Simulation summary

compound	space group	system	functional	remark	result	measured
SrPt5Si12	#12	-	DFT (r2SCAN)	-	volume 16.8 Å³ per atom	-
MgRuB	#70	-	RPBE	−0.84 eV on another face	adsorption energy of H by RPBE -0.638 eV	-
ZnAlON	Pmc21	-	DD-RSH-CAM with spin-orbit coupling	-	calculated excess of the least direct gap over the band gap by DD-RSH-CAM 0.48 eV	-
Ir8Ge8Cl	Cm	no spin	DFT (r2SCAN)	-	volume 16.2 Å³ per atom	-
CuHgInTe3	#20	-	r2SCAN+rVV10	-	net magnetic moment 0.00 μB per atom	-
LaAlTeO6	P-31c	-	hybrid DFT (HSE06)	-	calculated least direct gap 5.81 eV	-
β-Cu2HgI4	-	-	DFT (r2SCAN)	-	net magnetic moment 0.00 μB per atom	-
La4S3I	#194	-	DFT (r2SCAN)	-	bulk modulus 66 GPa	-
MgZn4Te5	#82	-	hybrid DFT (HSE06)	-	calculated least direct gap 2.36 eV; calculated band gap with spin-orbit coupling 2.06 eV; density 5.13 g/cm³; energy above competing phases 8 meV/atom	-
Ag3AsO4	#218	-	hybrid DFT (HSE06)	-	calculated band gap 1.32 eV	band gap = 1.55 eV (powder, diffuse reflectance)
NaCuTe	P4/nmm	-	r2SCANh	-	calculated least direct gap 1.82 eV; density 5.26 g/cm³; energy above competing phases 13 meV/atom	-
Ag8Au(BC4N4)7(CN)4	#8	-	DFT (r2SCAN)	-	density 2.22 g/cm³; energy above competing phases 598 meV/atom; cohesive energy 5.48 eV/atom	-
Sc2Zr5O13	#2	-	DFT (r2SCAN)	-	net magnetic moment 0.00 μB per atom	-
La3AlO6	#36	-	DFT (r2SCAN)	-	density 5.77 g/cm³; energy above competing phases 22 meV/atom; cohesive energy 6.87 eV/atom	-
Sc7W12MoO48	#1	-	DFT (r2SCAN)	-	bulk modulus 37 GPa	-
A15 Nb3Ga	-	-	DFT (r2SCAN)	-	density 8.40 g/cm³; energy above competing phases 45 meV/atom; cohesive energy 5.77 eV/atom; states at Fermi level 1.55 per eV per atom	-